Computed values

r²SCAN+rVV10 shifted to the HSE06 gap run on InGaSe3 (Cmc2_1) finished: refractive index along the a axis at 589 nm = 3.18, refractive index at 589 nm for light polarized along b = 3.10, n (E ∥ c, λ = 589 nm) = 3.18
r²SCAN run on SrPd4CuSb2 (R-3m) finished: Sr 4d contribution to N(E_F) in states per eV per Sr atom = 0.40, Pd 4d contribution to N(E_F) in states per eV per Pd atom = 0.40, Cu 3d contribution to N(E_F) in states per eV per Cu atom = 0.19, Sb 5s contribution to N(E_F) in states per eV per Sb atom = 0.056, Sb 5p contribution to N(E_F) in states per eV per Sb atom = 0.76
r²SCAN run on NiPd2Ag (P4/mmm) finished: imaginary part of the dielectric constant due to interband transitions at 3 eV = 9.7, imaginary part of the dielectric constant due to interband transitions at 5 eV = 4.6
r²SCAN run on ZnTiWO6 (P-31c) finished: average volume per atom = 10.9 Å3/atom
r²SCAN run on ZnO (Pbca) finished: m_e* along c = 0.21 m_e, effective electron mass in the b direction = 0.22 m_e, a-axis electron effective mass = 0.24 m_e; vs expt.: ZnO (P63mc): electron mass 0.28 m_e (single crystal, in the basal plane, bare mass, magnetic field parallel to c, cyclotron resonance); ZnO (wurtzite, P63mc): electron mass 0.28 m_e (along c, 300 K)
r²SCAN run on CaY2Ni4Ga2 (C2/m) (remark: metallic, and in good metals electrons carry most of the heat) finished: Pugh's ductility index (B/G) = 2.72, longitudinal sound velocity = 4.79 km/s, transverse speed of sound = 2.38 km/s, mean sound velocity v_m = 2.67 km/s, θ_Debye = 304 K, amorphous limit of the lattice thermal conductivity = 0.78 W/mK
r²SCAN run on CuTi4N3 (P6_3/mmc) finished: position of the reflectivity dip = 700 nm, reflectance at the dip = 56 %
r²SCAN run on IrPdPt6 (P4/mmm) finished: imaginary part of the dielectric constant due to interband transitions at 3 eV = 12, imaginary part of the dielectric constant due to interband transitions at 5 eV = 4.4
r²SCAN+U+rVV10 run on FeW2Cl10 (C2/c) finished: occupation n_3d per Fe atom = 6.2, centre of gravity of the occupied Fe 3d states with respect to the top of the valence band = -3.63 eV, occupation n_5d per W atom = 4.3, occupation n_3p per Cl atom = 5.4, centre of gravity of the occupied Cl 3p states with respect to the top of the valence band = -3.31 eV
r²SCAN+rVV10 run on RbNa2TlBr6 (R3) finished: in-plane (ab) electron effective mass = 1.0 m_e, m_e* along c = 1.8 m_e
r²SCAN+U run on CsLiPuCl5 (C2/c) finished: centre of gravity of the occupied Cl 3p states with respect to the top of the valence band = -2.67 eV
r²SCAN run on SrPd2SnAs (P4/nmm) finished: 400–700 nm absorption cross section per volume of a sphere in water in the small-particle limit = 32 μm²/μm³, 700–1350 nm absorption cross section per volume of a sphere in water in the small-particle limit = 4.9 μm²/μm³
r²SCAN run on La2Co2Cl (P-6m2) finished: average interband dielectric loss factor ε″ over the 800–2500 nm band = 20
r²SCAN+U run on ZnGe2VO6 (P21/c) finished: convex hull distance ΔE_hull = 76 meV atom⁻¹, volumetric mass density = 5.04 g/cm³
r²SCAN run on Gd2O3 (Ia-3) finished: Pugh's ductility index (B/G) = 2.41, longitudinal sound velocity = 5.36 km/s, transverse speed of sound = 2.77 km/s, mean sound velocity v_m = 3.10 km/s, θ_Debye = 369 K, amorphous limit of the lattice thermal conductivity = 0.97 W/mK; vs expt.: Gd2O3 (C2/m): Debye temperature 362 K (polycrystal, from elastic constants, sonic resonance)
HSE run on Ba2MnO4 (I4/mmm) finished: size of the largest magnetic moment inside any manganese atomic sphere = 2.64 μB
r²SCAN run on ordered Zr0.5Ti0.5NiCuAl (P-4m2) finished: DOS(E_F) = 0.45 per eV per atom
r²SCAN run on Ti2Ta4V (P-1) finished: principal component of the electric field gradient at the titanium site = -0.99 ×10²¹ V/m², quadrupole asymmetry parameter for titanium = 0.73, magnitude of e²qQ/h at the Ti site = 5.93 MHz, highest nuclear quadrupole resonance frequency of titanium = 1.20 MHz, principal component of the electric field gradient at the vanadium site = 1.61 ×10²¹ V/m², quadrupole asymmetry parameter for vanadium = 0.60
r²SCAN+U+rVV10 shifted to the HSE06 gap run on MnWO4 (C2/c) finished: refractive index at 589 nm for light polarized along b = 2.18, n(589 nm) at 59° from the a axis = 2.26, refractive index at 589 nm at 18° to the c axis = 2.45; vs expt.: MnWO4 (huebnerite, P2/c): refractive index 2.22 (at 589 nm)
r²SCAN+U run on Y4Ni3MnO12 (P-1) finished: average volume per atom = 10.7 Å3/atom
HSE run on BaVF4 (Cmcm) finished: calculated minimum direct energy gap = 3.61 eV
r²SCAN run on Mg2[B2O4(OH)](OH) (P2_1/c) finished: single-crystal elastic constant C11 = 152 GPa, single-crystal elastic constant C12 = 51.5 GPa, single-crystal elastic constant C13 = 44.7 GPa, single-crystal elastic constant C22 = 231 GPa, single-crystal elastic constant C23 = 75.5 GPa, single-crystal elastic constant C33 = 294 GPa
r²SCAN+rVV10 run on InSeS (P2_1/c) finished: dE_g/dP = -24.2 meV/GPa, calculated change in band gap per unit volumetric strain = 0.84 eV, calculated hydrostatic deformation potential of the lowest direct gap (dE/d ln V) = 0.24 eV, bulk modulus of elasticity = 34.6 GPa
r²SCAN run on TiNbNiAu (P4mm) finished: occupation n_3d per Ti atom = 2.9, occupied Ti 3d band centre relative to E_F = -1.86 eV, occupation n_4d per Nb atom = 4.3, occupied Nb 4d band centre relative to E_F = -2.33 eV, occupation n_3d per Ni atom = 8.8, occupied Ni 3d band centre relative to E_F = -2.06 eV